NaFeF3 (sodium iron trifluoride) [No. 63], AFM, alternating (010) planes / DFT-r2SCAN / largest spin moment on one atom: 3.479 μB [expt.: NaFeF3 (Pnma): ordered moment = 4.246 μB (for Fe, 2 K, neutron powder diffraction)]
MnSbS3 [R-3], -2.4% biaxial strain in the (0001) plane / r²SCAN+rVV10 / largest spin moment on one atom: 2.902 μB
Cd2MnTe3 [No. 8], +1% uniaxial deformation along [010] / DFT (LDA) / largest spin moment on one atom: 4.559 μB
K2AgCrF6 [No. 225] / DFT-PBE / largest spin moment on one atom: 2.819 μB
Li5FeNi4O10 [R-3m] / PBE+U / largest spin moment on one atom: 4.270 μB
LiV3Zn2O8 [C2/m] / DFT-r2SCAN / largest spin moment on one atom: 1.660 μB
RuTaO4 [No. 14] / LAK / largest spin moment on one atom: 0.828 μB
rhombohedral BiFeO3 [R3c], at 3 GPa / DFT-PBE / largest spin moment on one atom: 3.678 μB [expt.: BiFeO3 (perovskite, R3c) at ambient pressure: ordered moment = 3.7 μB (for Fe, neutron diffraction)]
Mg4FeAlO7 [No. 194] / DFT-r2SCAN / largest spin moment on one atom: 4.180 μB
MnBiSbSe4, two-dimensional (2D) nanosheet / LAK / largest spin moment on one atom: 4.374 μB
HfWV2O8 [No. 65], AFM, alternating (001) planes / DFT-PBE / largest spin moment on one atom: 1.473 μB / energy relative to the ferromagnetic start: 120.2 meV per V atom
SrNiF4 [No. 36] / DFT-r2SCAN / largest spin moment on one atom: 1.740 μB
Ca7MnRh2O12 [No. 155] / PBE+U / largest spin moment on one atom: 4.410 μB
Mn2Pb5BiO10 [No. 139] / PBE+U / largest spin moment on one atom: 3.700 μB
LiCu2CrF7 [C2/c] / PBE+U / largest spin moment on one atom: 2.960 μB
La2RuAlO6 [P4/mmm] / DFT-PBE (remark: doubtful) / largest spin moment on one atom: 0.496 μB
LuFe2O4 [No. 166], AFM, alternating (10-10) planes / DFT-PBE / largest spin moment on one atom: 3.639 μB
BaVI6O18 [No. 1] / PBE+U / largest spin moment on one atom: 1.010 μB
GdScO3 [Pnma] / DFT-PBEsol / largest spin moment on one atom: 6.782 μB
EuPbS2 [No. 166], -4.5% equibiaxial strain in (0001) / DFT-PBE / largest spin moment on one atom: 6.576 μB / energy relative to the unstrained cell: 28.93 meV/atom / mean in-plane stress, positive in tension: -3.940 GPa
RuBiO3 [No. 148] / r²SCAN+rVV10 / largest spin moment on one atom: 0.680 μB
Mo4GaTe8 [No. 216], +2% equibiaxial strain in (001) / DFT-PBE / largest spin moment on one atom: 0.194 μB / energy relative to the unstrained cell: 6.313 meV/atom / mean in-plane stress, positive in tension: 2.003 GPa
EuCu9Si4 [I4/mcm] / PBE+U / largest spin moment on one atom: 6.700 μB
FeIr [No. 166], +3% equibiaxial strain in (0001) / DFT-r2SCAN / largest spin moment on one atom: 3.064 μB
Zr8Co3Cu [C222] / DFT-PBE / largest spin moment on one atom: 0.000 μB
Cd2FeNiO5 [No. 46] / PBE+U / largest spin moment on one atom: 4.220 μB
K2MnS2 [Ibam] / DFT-r2SCAN (remark: not the ground state) / largest spin moment on one atom: 4.205 μB [expt.: ordered moment = 2.279 μB (orthorhombic K2MnS2 type, single crystal, for Mn, 4 K, single-crystal neutron diffraction)]
WNbCrN3 [No. 155] / HSE03 / largest spin moment on one atom: 2.478 μB
FeNiO2 [No. 12] / DFT (LDA) / largest spin moment on one atom: 3.162 μB
Co2WMoO8 [No. 3] / r²SCAN+rVV10 / largest spin moment on one atom: 2.667 μB
Mn3TeO6 (trimanganese tellurate) [No. 148], +2% equibiaxial strain in (0001) / DFT-PBE (remark: not the ground state) / largest spin moment on one atom: 4.466 μB / energy relative to the unstrained cell: 5.314 meV/atom / mean in-plane stress, positive in tension: 3.582 GPa
TlCr3F10 [No. 225] / DFT-r2SCAN / largest spin moment on one atom: 3.060 μB